## MgH$_2$F$_4$ [Pmn2$_1$]
r2SCAN+rVV10 results
magnetic moment: 0.00 μB per atom

## Pb(HF)(AsF$_6$)$_2$ [P2$_1$/c]
DFT-r2SCAN results
magnetic moment: 0.00 μB per atom

## Zr$_7$N$_8$ [Fm$\bar{3}$m]
r2SCAN+rVV10 results
magnetic moment: 0.00 μB per atom

## CeMg2Si2-type BaPd$_2$As$_2$
DFT-r2SCAN results
magnetic moment: 0.00 μB per atom

## TlCuSiTe4 [I-4]
r2SCAN+rVV10 results
magnetic moment: 0.00 μB per atom

## NaAlF$_4$ [C2/m]
DFT-r2SCAN results
magnetic moment: 0.00 μB per atom

## Ba$_2$PtGe$_3$ [P6/mmm]
DFT-r2SCAN results
magnetic moment: 0.00 μB per atom

## CsPbZrF$_7$ [Cmcm]
DFT-r2SCAN results
magnetic moment: 0.00 μB per atom

## NaTaO$_3$ [R$\bar{3}$]
DFT-r2SCAN results
magnetic moment: 0.00 μB per atom

## SrPd3H [Pm-3m]
r2SCAN+rVV10 results
magnetic moment: 0.00 μB per atom

## tetragonal scheelite BiVO$_4$ [I4$_1$/a]
DFT-r2SCAN results
magnetic moment: 0.00 μB per atom

## spinel Y2CdSe4 [Fd-3m]
r2SCAN+rVV10 results
magnetic moment: 0.00 μB per atom

## ReRh$_2$Ir [P6$_3$/mmc]
DFT-r2SCAN results
magnetic moment: 0.00 μB per atom

## Re$_4$Al$_3$Si$_5$ [Pmm2]
DFT-r2SCAN results
magnetic moment: 0.00 μB per atom

## Ba(OH)$_2$ [P$\bar{3}$m1]
DFT-r2SCAN results
magnetic moment: 0.00 μB per atom

## CrNiP [Pnma]
DFT-r2SCAN results
magnetic moment: 1.00 μB per atom
experiment: saturation moment per atom = 0.272 μB (polycrystal, 4.2 K, SQUID magnetometry)